DFT results

Formula	Space group	System	Functional	Calculated smallest direct gap [eV]	experiment
Sr2PbO4	P21/m	at 4 GPa	GW (G0W0 from r2SCAN)	3.323	Sr2PbO4 (orthorhombic Pbam) at ambient pressure: band gap 1.75 eV (powder, 300 K, UV-Vis diffuse reflectance)